{"formula": "fluorite-type cobalt disilicide", "case": "(111) in-plane biaxial strain of +2%", "xc": "PBEsol", "phonon-induced electrical resistivity parallel to the basal plane at room temperature [μΩ·cm]": 10.54, "phonon-induced electrical resistivity in the c direction at room temperature [μΩ·cm]": 10.31, "electron-phonon coupling parameter": 0.415, "mean free path of electrons at room temperature [nm]": 9.559, "measured": "unstrained CoSi2 (fluorite, Fm-3m): resistivity = 15 μΩ cm (298 K, approximate)"}
{"formula": "trigonal BaLaZn2Ge2", "sg": "P-3m1", "case": "lattice parameters set to BaLaZn2Si2 values", "xc": "r²SCAN", "phonon-induced electrical resistivity parallel to the basal plane at room temperature [μΩ·cm]": 75.80, "phonon-induced electrical resistivity in the c direction at room temperature [μΩ·cm]": 417.5, "electron-phonon coupling parameter": 0.442, "mean free path of electrons at room temperature [nm]": 2.897}
{"formula": "tetragonal NbCu", "sg": "P4/mmm", "xc": "r²SCAN", "phonon-induced electrical resistivity parallel to the basal plane at room temperature [μΩ·cm]": 11.76, "phonon-induced electrical resistivity in the c direction at room temperature [μΩ·cm]": 24.03, "electron-phonon coupling parameter": 0.679, "mean free path of electrons at room temperature [nm]": 4.706}
{"formula": "rhombohedral MgTi2C", "sg": "R3m", "xc": "r²SCAN", "phonon-induced electrical resistivity parallel to the basal plane at room temperature [μΩ·cm]": 17.70, "phonon-induced electrical resistivity in the c direction at room temperature [μΩ·cm]": 50.60, "electron-phonon coupling parameter": 0.263, "mean free path of electrons at room temperature [nm]": 7.210}
{"formula": "hexagonal SrZn2Ga3", "sg": "P6/mmm", "xc": "r²SCAN", "phonon-induced electrical resistivity parallel to the basal plane at room temperature [μΩ·cm]": 14.71, "phonon-induced electrical resistivity in the c direction at room temperature [μΩ·cm]": 12.73, "electron-phonon coupling parameter": 0.691, "mean free path of electrons at room temperature [nm]": 8.015}
{"formula": "tetragonal RhNi2Al3", "sg": "P4/mmm", "xc": "r²SCAN", "phonon-induced electrical resistivity parallel to the basal plane at room temperature [μΩ·cm]": 8.300, "phonon-induced electrical resistivity in the c direction at room temperature [μΩ·cm]": 8.650, "electron-phonon coupling parameter": 0.263, "mean free path of electrons at room temperature [nm]": 17.90}
{"formula": "Ta", "sg": "Im-3m", "case": "-1.5% biaxial strain in the (111) plane, other dimensions held", "xc": "PBEsol", "phonon-induced electrical resistivity parallel to the basal plane at room temperature [μΩ·cm]": 11.33, "phonon-induced electrical resistivity in the c direction at room temperature [μΩ·cm]": 11.32, "electron-phonon coupling parameter": 0.918, "mean free path of electrons at room temperature [nm]": 3.926, "measured": "unstrained Ta (Im-3m): resistivity = 12.5 μΩ cm, resistivity = 13.5 μΩ cm (298 K), electron–phonon coupling constant = 0.69 (tunnelling)"}
{"formula": "rhombohedral HfW2C2", "sg": "R-3m", "xc": "r²SCAN", "phonon-induced electrical resistivity parallel to the basal plane at room temperature [μΩ·cm]": 20.64, "phonon-induced electrical resistivity in the c direction at room temperature [μΩ·cm]": 19.98, "electron-phonon coupling parameter": 0.746, "mean free path of electrons at room temperature [nm]": 4.453}
{"formula": "tetragonal PdRh2Pt", "sg": "I-4m2", "xc": "r²SCAN", "phonon-induced electrical resistivity parallel to the basal plane at room temperature [μΩ·cm]": 9.001, "phonon-induced electrical resistivity in the c direction at room temperature [μΩ·cm]": 15.98, "electron-phonon coupling parameter": 0.385, "mean free path of electrons at room temperature [nm]": 5.605}
{"formula": "D022 VNi3", "xc": "r²SCAN", "phonon-induced electrical resistivity parallel to the basal plane at room temperature [μΩ·cm]": 13.92, "phonon-induced electrical resistivity in the c direction at room temperature [μΩ·cm]": 12.91, "electron-phonon coupling parameter": 0.188, "mean free path of electrons at room temperature [nm]": 9.763}
{"formula": "Y3Rh2Ag", "sg": "P4/mmm", "xc": "r²SCAN", "phonon-induced electrical resistivity parallel to the basal plane at room temperature [μΩ·cm]": 12.98, "phonon-induced electrical resistivity in the c direction at room temperature [μΩ·cm]": 15.72, "electron-phonon coupling parameter": 0.266, "mean free path of electrons at room temperature [nm]": 10.39}
{"formula": "hexagonal Ag3Zn", "sg": "P6_3/mmc", "xc": "r²SCAN", "phonon-induced electrical resistivity parallel to the basal plane at room temperature [μΩ·cm]": 5.768, "phonon-induced electrical resistivity in the c direction at room temperature [μΩ·cm]": 4.142, "electron-phonon coupling parameter": 0.314, "mean free path of electrons at room temperature [nm]": 19.87}
{"formula": "tetragonal Sc4TiN4", "sg": "I4/m", "xc": "r²SCAN", "phonon-induced electrical resistivity parallel to the basal plane at room temperature [μΩ·cm]": 26.57, "phonon-induced electrical resistivity in the c direction at room temperature [μΩ·cm]": 46.88, "electron-phonon coupling parameter": 0.267, "mean free path of electrons at room temperature [nm]": 7.689}
{"formula": "trigonal AlB2P3", "sg": "P3m1", "case": "under an applied pressure of 10 GPa", "xc": "PBEsol", "phonon-induced electrical resistivity parallel to the basal plane at room temperature [μΩ·cm]": 71.19, "phonon-induced electrical resistivity in the c direction at room temperature [μΩ·cm]": 147.9, "electron-phonon coupling parameter": 0.486, "mean free path of electrons at room temperature [nm]": 4.403}
{"formula": "tetragonal RhPt", "sg": "P4/mmm", "xc": "PBEsol", "phonon-induced electrical resistivity parallel to the basal plane at room temperature [μΩ·cm]": 6.325, "phonon-induced electrical resistivity in the c direction at room temperature [μΩ·cm]": 5.792, "electron-phonon coupling parameter": 0.442, "mean free path of electrons at room temperature [nm]": 6.086}
{"formula": "trigonal V2W", "sg": "P-3m1", "xc": "r²SCAN", "phonon-induced electrical resistivity parallel to the basal plane at room temperature [μΩ·cm]": 16.75, "phonon-induced electrical resistivity in the c direction at room temperature [μΩ·cm]": 18.60, "electron-phonon coupling parameter": 0.727, "mean free path of electrons at room temperature [nm]": 4.067}
{"formula": "W3Mo5", "sg": "P4mm", "xc": "r²SCAN", "phonon-induced electrical resistivity parallel to the basal plane at room temperature [μΩ·cm]": 5.987, "phonon-induced electrical resistivity in the c direction at room temperature [μΩ·cm]": 7.650, "electron-phonon coupling parameter": 0.346, "mean free path of electrons at room temperature [nm]": 13.50}
{"formula": "tetragonal Y2Sc2CAs2", "sg": "I4/mmm", "xc": "r²SCAN", "remark": "doubtful", "phonon-induced electrical resistivity parallel to the basal plane at room temperature [μΩ·cm]": 117.6, "phonon-induced electrical resistivity in the c direction at room temperature [μΩ·cm]": 168.4, "electron-phonon coupling parameter": 0.937, "mean free path of electrons at room temperature [nm]": 1.419}
{"formula": "hexagonal PdCu6Ge", "sg": "P-6m2", "xc": "r²SCAN", "phonon-induced electrical resistivity parallel to the basal plane at room temperature [μΩ·cm]": 9.887, "phonon-induced electrical resistivity in the c direction at room temperature [μΩ·cm]": 7.169, "electron-phonon coupling parameter": 0.236, "mean free path of electrons at room temperature [nm]": 14.76}
{"formula": "tetragonal Hf2WSb", "sg": "P4/mmm", "xc": "r²SCAN", "phonon-induced electrical resistivity parallel to the basal plane at room temperature [μΩ·cm]": 45.37, "phonon-induced electrical resistivity in the c direction at room temperature [μΩ·cm]": 22.18, "electron-phonon coupling parameter": 0.550, "mean free path of electrons at room temperature [nm]": 3.905}
{"formula": "tetragonal WMo", "sg": "P4_2/mmc", "xc": "r²SCAN", "phonon-induced electrical resistivity parallel to the basal plane at room temperature [μΩ·cm]": 16.83, "phonon-induced electrical resistivity in the c direction at room temperature [μΩ·cm]": 16.41, "electron-phonon coupling parameter": 0.307, "mean free path of electrons at room temperature [nm]": 9.081}
{"formula": "tetragonal Zr2RuZn", "sg": "P4/mmm", "case": "lattice parameters set to Ti2RuZn values", "xc": "PBEsol", "phonon-induced electrical resistivity parallel to the basal plane at room temperature [μΩ·cm]": 14.79, "phonon-induced electrical resistivity in the c direction at room temperature [μΩ·cm]": 21.46, "electron-phonon coupling parameter": 0.313, "mean free path of electrons at room temperature [nm]": 8.875}
{"formula": "PdCu", "sg": "R-3m", "case": "on the lattice of PdAg", "xc": "PBEsol", "phonon-induced electrical resistivity parallel to the basal plane at room temperature [μΩ·cm]": 5.354, "phonon-induced electrical resistivity in the c direction at room temperature [μΩ·cm]": 5.160, "electron-phonon coupling parameter": 0.183, "mean free path of electrons at room temperature [nm]": 18.46, "measured": "unstrained PdCu (Pm-3m): resistivity = 5.48 μΩ cm (polycrystal, 295 K, resistometry)"}
{"formula": "HfTa2Nb3N6", "sg": "P-6m2", "xc": "r²SCAN", "phonon-induced electrical resistivity parallel to the basal plane at room temperature [μΩ·cm]": 26.39, "electron-phonon coupling parameter": 0.224, "mean free path of electrons at room temperature [nm]": 11.97}